Computed values

When AlSc2N3 in C2/m is calculated with LDA, the mean atomic volume is 10.0 A^3/atom.
When BaSe3 in P-421m (+1.5% uniaxial strain parallel to [100]) is calculated with PET-OMat-S (machine-learned potential), the mean atomic volume is 29.8 A^3/atom. Measurements on unstrained BaSe3 (P-421m) find a volume of 28.15 Å³/atom (diffraction).
We ran Stillinger-Weber (force field) on Cd2Hg2SeTe3 in R3m ((0001) biaxial strain, ε = -0.75%) and found that its mean atomic volume is 32.1 A^3/atom.
When CuAu-ordered GaAlN2 is calculated with PBE, the mean atomic volume is 11.2 A^3/atom.